DFT results

## TiAl3-type TaNi3
DFT-PBEsol results
atomic volume: 11.9 Å³ per atom
measured: volume 12.26 Å³/atom (diffraction)

## delafossite CuGaO2
PET-OMAD-S (machine-learned potential) results
bulk modulus B: 162 GPa
measured: bulk modulus 202 GPa (delafossite, powder)

## trigonal SrCd2As2 (P-3m1, trigonal)
DFT-PBEsol results
bulk modulus B: 53 GPa

## B2 ScIr
DFT-PBEsol results
lattice parameter along the a axis: 3.192 Å
calculated density: 12.12 g/cm^3
mean nearest-neighbour (NN) spacing: 2.764 Å
measured: a = 3.206 Å (diffraction)